Benchmark for L12 YIn3

### Band gap
| source | value | notes |
|---|---|---|
| vdW-DF-cx | 0.00 eV | calculated |
| SCAN | 0.00 eV | calculated |
| rVV10 | 0.00 eV | calculated |
| DFT (PBEsol) | 0.00 eV | calculated |
| DFT (PBE) | 0.00 eV | calculated |
| rev-vdW-DF2 | 0.00 eV | calculated |
| PBE+SOC | 0.00 eV | calculated |
| optB88-vdW | 0.00 eV | calculated |
| PW91 | 0.00 eV | calculated |
| r2SCAN meta-GGA | 0.00 eV | calculated |
| PBEsol+SOC | 0.00 eV | calculated |
| DFT-LDA | 0.00 eV | calculated |
| rSCAN | 0.00 eV | calculated |
| vdW-DF-C09 | 0.00 eV | calculated |
| lab | 0 eV | a metal, no gap |

### Volume
| source | value | notes |
|---|---|---|
| WC | 23.93 Å³/atom | calculated |
| r²SCAN+rVV10 | 24.13 Å³/atom | calculated |
| DFT (PBEsol) | 23.8 Å³/atom | calculated |
| vdW-DF-cx | 24.15 Å³/atom | calculated |
| CHGNet 0.3.0 (machine-learned potential) | 25.16 Å³/atom | calculated |
| SevenNet-0 (machine-learned potential) | 25.22 Å³/atom | calculated |
| vdW-DF-C09 | 24.04 Å³/atom | calculated |
| optB88-vdW | 25 Å³/atom | calculated |
| r2SCAN meta-GGA | 24.58 Å³/atom | calculated |
| SevenNet-l3i5 (machine-learned potential) | 25.2 Å³/atom | calculated |
| PET-OMAD-S (machine-learned potential) | 23.75 Å³/atom | calculated |
| DFT (PBE) | 25.18 Å³/atom | calculated |
| MACE-MPA-0 (machine-learned potential) | 25.13 Å³/atom | calculated |
| DFT-LDA | 22.99 Å³/atom | calculated |
| lab | 24.33 Å³/atom | diffraction |

### Superconducting temperature
| source | value | notes |
|---|---|---|
| isotropic Eliashberg theory in r²SCAN | 1 K | calculated |
| r²SCAN, by Allen and Dynes formula | 1.1 K | calculated |
| r2SCAN meta-GGA | 0.97 K | calculated |
| anisotropic Eliashberg theory in r²SCAN | 1 K | calculated |
| r²SCAN, by McMillan's formula | 1.1 K | calculated |
| lab | 0.78 K | L1_2 |